{"formula": "LaCuZn2Si", "sg": "Imm2", "xc": "PET-OMat-S (machine-learned potential)", "formation energy [eV per atom]": -0.44}
{"formula": "ZrRhPdAg", "sg": "No. 47", "xc": "SOGGA", "cell volume per atom [Å³ per atom]": 15.7}
{"formula": "Pt6AlGa", "sg": "No. 225", "case": "(1,1) superlattice", "xc": "WC", "DOS near E_F (about ±0.4 eV) [states/eV per atom]": 0.594}
{"formula": "SrFeO2", "sg": "No. 63", "xc": "MACE-MPA-0 (machine-learned potential)", "cell volume per atom [Å³ per atom]": 15.6, "expt.": "SrFeO2 (P4/mmm): volume = 13.84 Å³/atom (diffraction)"}
{"formula": "FeCoPt2", "sg": "No. 25", "xc": "DFT-PBEsol", "DOS near E_F (about ±0.4 eV) [states/eV per atom]": 0.908, "spin polarization near E_F [%]": -35.00, "largest local spin magnetic moment μ_spin [μ_B]": 3.012}
{"formula": "PbSnSSe", "sg": "No. 8", "xc": "optB88-vdW", "electron effective mass m* [m0]": 0.23}
{"formula": "CoInSn", "sg": "No. 125", "case": "(2,2) superlattice", "xc": "DFT-PBEsol", "formation energy [eV per atom]": -0.08}
{"formula": "MoPtSi", "sg": "No. 62", "xc": "DFT-r2SCAN", "DOS near E_F (about ±0.4 eV) [states/eV per atom]": 0.577}
{"formula": "ZrTiS2", "sg": "No. 51", "case": "(1,1) superlattice", "xc": "DFT-r2SCAN", "cell volume per atom [Å³ per atom]": 16.3}
{"formula": "TiPdAu", "sg": "No. 65", "case": "(1,1) superlattice", "xc": "vdW-DF-cx", "remark": "doubtful: it includes the strain energy of another functional's geometry", "formation energy [eV per atom]": -0.60}
{"formula": "Rh2AlGa", "sg": "R-3m", "case": "4 + 4 superlattice", "xc": "DFT-PBEsol", "DOS near E_F (about ±0.4 eV) [states/eV per atom]": 0.397}
{"formula": "BaSrAu2Si2", "sg": "No. 187", "case": "(4,4) superlattice", "xc": "DFT-HSE06", "DOS near E_F (about ±0.4 eV) [states/eV per atom]": 0.476}
{"formula": "Hf2TaNbSi2", "sg": "No. 28", "case": "(2,2) superlattice", "xc": "DFT-PBEsol", "formation energy [eV per atom]": -0.71}
{"formula": "RbKBa2P2", "sg": "No. 115", "case": "(2,2) superlattice", "xc": "DFT-HSE06", "formation energy [eV per atom]": -0.74}
{"formula": "MoWPt4Pd4", "sg": "No. 11", "case": "(2,2) superlattice", "xc": "EAM (force field)", "cell volume per atom [Å³ per atom]": 15.4}
{"formula": "BaPt2Cu2Au", "sg": "No. 66", "xc": "DFT-r2SCAN", "DOS near E_F (about ±0.4 eV) [states/eV per atom]": 0.380}
{"formula": "Pd4Al3Ga3", "sg": "No. 13", "case": "(2,2) superlattice", "xc": "PET-OMat-S (machine-learned potential)", "incompressibility [GPa]": 111}
{"formula": "Nb2CoIrNi8", "sg": "No. 115", "case": "(1,1) superlattice", "xc": "PET-OMat-S (machine-learned potential)", "incompressibility [GPa]": 220}
{"formula": "Fe6AlGa", "sg": "P4/mmm", "case": "1 + 1 superlattice", "xc": "DFT-PBEsol", "DOS near E_F (about ±0.4 eV) [states/eV per atom]": 0.994, "spin polarization near E_F [%]": -22.68, "largest local spin magnetic moment μ_spin [μ_B]": 2.413}
{"formula": "W4RuRhAg2", "sg": "No. 51", "case": "(2,2) superlattice", "xc": "DFT-PBEsol", "formation energy [eV per atom]": 0.37}
{"formula": "MnCrS4", "sg": "No. 187", "case": "(1,1) superlattice", "xc": "optB88-vdW", "DOS near E_F (about ±0.4 eV) [states/eV per atom]": 0.331, "spin polarization near E_F [%]": 63.27, "largest local spin magnetic moment μ_spin [μ_B]": 1.151}
{"formula": "ScCoZn", "sg": "No. 74", "xc": "MACE-MPA-0 (machine-learned potential)", "cell volume per atom [Å³ per atom]": 15.0}
{"formula": "FrKAgAuTe2", "sg": "No. 156", "case": "(1,1) superlattice", "xc": "DFT-r2SCAN", "incompressibility [GPa]": 28}
{"formula": "BaSrMg2O8", "sg": "C2", "case": "1 + 1 superlattice", "xc": "DFT-r2SCAN", "formation energy [eV per atom]": -1.83}
{"formula": "InGaSe2", "case": "sheet, two layers, turned 180°, Se over a hollow", "xc": "SCAN", "calculated electronic band gap [eV]": 1.35}
{"formula": "SnHgSe2", "case": "2D sheet", "xc": "rVV10", "formation energy [eV per atom]": -0.06}
{"formula": "Ba2AlGaSn2H2", "sg": "P3m1", "case": "2 + 2 superlattice", "xc": "DFT-PBEsol", "formation energy [eV per atom]": -0.55}
{"formula": "Nb2Pd", "sg": "No. 140", "xc": "DFT-PBEsol", "formation energy [eV per atom]": -0.09}
{"formula": "CuNi", "sg": "No. 164", "case": "(2,2) superlattice", "xc": "vdW-DF", "net magnetization [Bohr magnetons per atom]": 0.19}
{"formula": "TaNbN2", "sg": "No. 25", "case": "(2,2) superlattice", "xc": "DFT-r2SCAN", "mean bond length at the Nb site for 3-fold coordination [Å]": 2.129}
{"formula": "NaCuClI", "sg": "No. 156", "xc": "DFT-r2SCAN", "cell volume per atom [Å³ per atom]": 28.7}
{"formula": "SrNi2Ge", "sg": "No. 166", "xc": "rev-vdW-DF2", "DOS near E_F (about ±0.4 eV) [states/eV per atom]": 0.630}